orthorhombic ordered Ga<sub>0.2</sub>Al<sub>0.8</sub>Sb in Imm2, (100) slab, d<sub>slab</sub> = 6.5 Å / r2SCAN / ionization energy: 5.08 eV
rhombohedral NaMoO<sub>2</sub> in R-3m, (11-20) slab, d<sub>slab</sub> = 7.1 Å / PBEsol / electronic density of states near the Fermi level (within about 0.2 eV): 0.239 states/eV per atom
orthorhombic PAsO<sub>4</sub> in Pnma, 2D sheet, 2 ML / HSE06@PBE / ionization energy: 10.08 eV
cubic Ni (nickel) in Fm-3m / PBE / electronic density of states near the Fermi level (within about 0.4 eV): 1.545 states/eV per atom / electron spin polarization in an energy window around E<sub>F</sub>: -69.05 % / maximum atom-resolved spin moment: 0.652 μB [experiment: ordered moment = 0.6 μB (for Ni, reduced to saturation at 0 K)]
trigonal In<sub>6</sub>Sb<sub>3</sub>PAs<sub>2</sub> in P3m1 / LDA / heat of formation: -0.12 eV atom⁻¹
cubic CaSO<sub>4</sub> (calcium sulphate) in F-43m, (110) slab, d<sub>slab</sub> = 6.0 Å / PBEsol+D3(BJ) / electron affinity: 2.07 eV
orthorhombic ordered Hf<sub>0.4</sub>Zr<sub>0.2</sub>Ti<sub>0.4</sub>N in Imm2 / vdW-DF-C09 / electronic density of states near the Fermi level (within about 0.4 eV): 0.390 states/eV per atom
MnP-type vanadium monoarsenide in Pnma, (001) slab, d<sub>slab</sub> = 9.4 Å / PBE / electronic density of states near the Fermi level (within about 0.2 eV): 0.939 states/eV per atom
cubic CoNi<sub>3</sub>Si<sub>8</sub> in Pm-3m, point defect Zn<sub>Si</sub>, 1 out of 16 / PBE / electronic density of states near the Fermi level (within about 0.4 eV): 0.224 states/eV per atom
rhombohedral AgBiS<sub>2</sub> (silver bismuth disulfide) in R-3m / HSE06 / calculated direct gap E<sub>g</sub>,dir: 2.789 eV
Mn2Fe4CoNi in P4mm / PBEsol / electronic density of states near the Fermi level (within about 0.4 eV): 1.115 states/eV per atom / electron spin polarization in an energy window around E<sub>F</sub>: 10.05 % / maximum atom-resolved spin moment: 2.552 μB / mixing energy relative to MnFe<sub>2</sub>Co and MnFe<sub>2</sub>Ni in the P4mm structure: 3.716 meV per atom
monoclinic NbMoS<sub>3</sub> in P2<sub>1</sub>/m / r2SCAN / heat of formation: -1.07 eV atom⁻¹